With r2SCAN meta-GGA, we obtain for orthorhombic silver potassium carbonate (KAgCO3) [Ibca, no. 73] a volume per atom of 14.3 Å³ per atom. In the lab, KAgCO3 (Ibca) shows a volume of 14.58 Å³/atom (293 K, diffraction).
With r2SCAN meta-GGA, we obtain for Ta6C3N [R3] a volume per atom of 12.7 Å³ per atom.